DFT results

With r²SCAN, we obtain for Mo4Al3B4 (#71) a net magnetic moment of 0.00 μB/atom. Calculations on CuRhO2 (#194) with r2SCAN+U yield a net magnetic moment of 0.00 μB/atom. With r²SCAN, we obtain for Lu2ScSi2 (#127) a net magnetic moment of 0.11 μB/atom. Calculations on Ti6Ta3Au4C6H (R3m) with r²SCAN yield a net magnetic moment of 0.00 μB/atom. Calculations on K2CuAlAs2 (Ibam) with r2SCAN+rVV10 yield a net magnetic moment of 0.00 μB/atom. With r²SCAN, we obtain for ordered CdTe0.5S0.5 (#33) a net magnetic moment of 0.00 μB/atom. With r²SCAN, we obtain for Sc5Hf6N12 (#63) a net magnetic moment of 0.00 μB/atom. With r²SCAN, we obtain for CuGe2P3 (Cc) a net magnetic moment of 0.00 μB/atom. With HSE06+D3, we obtain for PtSeO3 (#12) a net magnetic moment of 0.00 μB/atom. Calculations on Mg24Zn7RuO32 (#221) with r²SCAN yield a net magnetic moment of 0.00 μB/atom. Calculations on TaGe2 (tantalum digermanide) (#180) with HSE06 yield a net magnetic moment of 0.00 μB/atom. When HfMnP (orthorhombic TiNiSi-type, Pnma) is measured, the saturation moment per atom is 0.6667 μB (2 K, magnetometry). Calculations on HfMnP (#189) with r²SCAN (remark: the magnetic order is undecided) yield a net magnetic moment of 0.00 μB/atom. With r2SCAN+rVV10, we obtain for Sn4O5F6 (#12) a net magnetic moment of 0.00 μB/atom. With r2SCAN+rVV10, we obtain for Ba6Ga2TeO12 (#69) a net magnetic moment of 0.00 μB/atom. With r2SCAN+rVV10, we obtain for K3Ba2La3Pt4Zn4C12 (#164) a net magnetic moment of 0.00 μB/atom. With r2SCAN+rVV10, we obtain for Cs2AgScF6 (#225) a net magnetic moment of 0.00 μB/atom. With r2SCAN+rVV10, we obtain for Mg2VS3 (#164) a net magnetic moment of 0.17 μB/atom. With r2SCAN+rVV10, we obtain for HgSn9Se18 (#166) a net magnetic moment of 0.00 μB/atom. Calculations on Ag2SiF6 (C2/m) with r²SCAN yield a net magnetic moment of 0.00 μB/atom. Calculations on MgSc2HfTe6 (#163) with r2SCAN+rVV10 yield a net magnetic moment of 0.00 μB/atom. With r²SCAN, we obtain for Sc15VRu8OsPt7 (#160) a net magnetic moment of 0.00 μB/atom. Calculations on Li3Ti5Ir3Pt2Sn5 (#119) with r2SCAN+rVV10 yield a net magnetic moment of 0.00 μB/atom. Calculations on Si2ON2 (disilicon dinitride oxide) (#41) with r²SCAN yield a net magnetic moment of 0.00 μB/atom. Calculations on ZnMoO4 (I-4) with r²SCAN yield a net magnetic moment of 0.00 μB/atom. With r²SCAN, we obtain for NaLaHf2O6 (#31) a net magnetic moment of 0.00 μB/atom. With r2SCAN+U, we obtain for Nd2NiO4 (#138) (remark: 4f moments left out) a net magnetic moment of 0.00 μB/atom. With HSE06, we obtain for CsSH (cesium hydrogen sulfide) (#52) a net magnetic moment of 0.00 μB/atom. With r2SCAN+rVV10, we obtain for MoHg7SbP12 (#147) a net magnetic moment of 0.00 μB/atom. With r2SCAN+rVV10, we obtain for LiCaPrBONTe2 (C2) (remark: 4f moments left out) a net magnetic moment of 0.00 μB/atom. With r²SCAN, we obtain for CuCr2As2S4 (P3m1) a net magnetic moment of 0.00 μB/atom. Calculations on LaNiGa (#14) with r²SCAN yield a net magnetic moment of 0.00 μB/atom. With r²SCAN, we obtain for Ti2Co3Ni3 (#187) a net magnetic moment of 0.40 μB/atom.